DFT results

According to DFT-PBEsol, Pb5S2Se3 (space group Immm) has a V/N of 27.3 Å³ per atom. At the SevenNet-l3i5 (machine-learned potential) level, Au₄Ag₃ (space group I4/mmm) shows an incompressibility of 117 GPa. At the r²SCAN+rVV10 level, MoPtS₂Te₂ (space group P3m1) shows a V/N of 23.1 Å³ per atom. At the hybrid DFT (HSE06) level, Ga₂Al₂PAs₃ (space group Amm2) (remark: doubtful: it includes the strain energy of another functional's geometry) shows a ΔHf of -0.56 eV atom⁻¹. According to DFT-PBEsol, AgNiIn₃ (space group P3m1) has a C33 of 188.2 GPa, a C44 of 38.06 GPa, an intraband plasma frequency ωp (isotropic average) of 5.313 eV, an in-plane Drude plasma frequency of 5.662 eV, a Drude ħω_p (c-axis component) of 4.535 eV and an orientation-averaged ρλ product of 16.38 10⁻¹⁶ Ω m². According to DFT (r2SCAN), ZnMg3SeTeS2 (space group Pmm2) has a V/N of 25.1 Å³ per atom. According to DFT (r2SCAN), MgCdHgSe₃ (space group P4̄m2) has a crystallographic density Dx of 5.638 g/cc, a mean nearest-neighbor separation of 2.619 angstrom, a unit-cell parameter a of 4.320 angstrom, a c lattice constant of 18.12 angstrom and a mean bond length between the Se site and its 4 nearest neighbours of 2.636 angstrom. According to EAM (force field), Pd3Cu (space group P63/mmc) has an incompressibility of 174 GPa. At the DFT-PBEsol level, SrFeIrSe₆ (space group P312) shows a crystallographic density Dx of 6.696 g/cc, a mean nearest-neighbor separation of 2.465 angstrom, a unit-cell parameter a of 6.733 angstrom, a c lattice constant of 5.113 angstrom and a mean bond length between the Fe site and its 6 nearest neighbours of 2.389 angstrom. According to rVV10, N₂SeS₂O₂ (space group C2/c) (at a pressure of 0.5 GPa) has a calculated bandgap energy of 1.22 eV. According to r²SCAN+SOC, HfNbSi₂As₂ (space group P4mm) has a density of states within about 0.2 eV of the Fermi energy of 0.251 states/eV per atom. At the DFT-PBEsol level, ZrTiZn₄ (space group F4̄3m) shows a density of states within about 0.2 eV of the Fermi energy of 0.720 states/eV per atom, a near-EF spin polarization of -30.00 % and a largest local spin magnetic moment μ_spin of 1.108 μ_B. At the hybrid DFT (HSE06) level, W3VC2N2 (space group R-3m) shows a calculated bandgap energy of 0.00 eV. According to PET-OMat-S (machine-learned potential), Mo₂Si₃C₅ (space group R3m) (biaxial ε∥ = +1%, (0001) plane) (remark: without LO-TO splitting) has a top zone-centre optical mode of 813 cm⁻¹. According to DFT-PBEsol, Sr₃CaSb₈ (space group Cm) has a V/N of 29.6 Å³ per atom. According to optB86b-vdW, MnP-type NiSi (space group Pnma) (biaxial ε∥ = +3%, (001) plane) has a V/N of 12.4 Å³ per atom. As measured, unstrained NiSi (Pnma) has a volume of 12.09 Å³/atom (diffraction).